First-principles data

r2SCAN+rVV10 gives CsTlPbO4 [P2/m] a total magnetic moment per atom of 0.00 Bohr magnetons per atom. r2SCAN meta-GGA predicts that Tl2CdPdCl6 [I4/mmm] has a heat of formation of -1.05 eV atom⁻¹. r2SCAN+U predicts that ZnMnO$_2$ [Pmn2$_1$, no. 31] has a calculated direct band gap of 0.87 eV. HSE06 hybrid DFT predicts that HgGaCl$_4$ [P-1, no. 2] has a calculated E$_g$ of 3.83 eV. r2SCAN+rVV10 gives (NO$_2$)BiF$_6$ [Cmmm, no. 65] a density ρ of 4.51 g/cm3, a decomposition energy (negative if stable) of -85 meV atom⁻¹ and an energy of cohesion of 3.29 eV atom⁻¹. DD-r2SCANH with spin-orbit coupling gives KReO$_2$F$_4$ [P-42$_1$m, no. 113] a calculated E$_g$ of 7.98 eV. r2SCAN meta-GGA predicts that LuScB$_4$ [P6/mmm, no. 191] has a total magnetic moment per atom of 0.00 Bohr magnetons per atom. DFT (PBE) gives MnF$_2$ [P-31m, no. 162] a calculated direct band gap of 2.34 eV. In the lab, MnF2 (rutile, P42/mnm) shows a band gap of 9.0 eV. r2SCAN meta-GGA predicts that EuCu2 [Imma] has a modulus of elasticity in shear of 26 GPa and an E-modulus of 69 GPa. r2SCAN meta-GGA predicts that Ca$_2$BiO$_2$(AsO$_4$) [Cmcm, no. 63] has a total magnetic moment per atom of 0.00 Bohr magnetons per atom. HSE06 hybrid DFT gives K$_2$Li$_2$GeS$_4$ [P2/c, no. 13] an average volume per atom of 23.1 Å³ per atom. r2SCAN+rVV10 gives BaRuO2N [P4/mmm] a site magnetic moment (max.) of 0.40 μB, a net magnetization of 0.00 T, a magnitude of the spin polarisation P at the Fermi energy of 0.0 % and an energy change from FM to the most stable non-FM ordering of -6.2 meV per magnetic atom. DFT (PBE) predicts that NdZn$_3$P$_3$ [P6$_3$/mmc, no. 194] has a heat of formation of -0.61 eV atom⁻¹. r2SCAN meta-GGA gives NiIn$_2$Sn [P4/nmm, no. 129] (no spin) a modulus of elasticity in shear of 28 GPa and an E-modulus of 73 GPa. r2SCAN+D4 predicts that Y7Te8I5 [Cm] has an average volume per atom of 38.0 Å³ per atom. PBE+U gives tusionite (MnSn(BO$_3$)$_2$) a total magnetic moment per atom of 0.00 Bohr magnetons per atom. In the lab, MnSn(BO3)2 (R-3) shows a saturation moment per atom of 0.502 μB (powder, in a saturating field, 1.8 K, saturation magnetization in fields up to 14 T).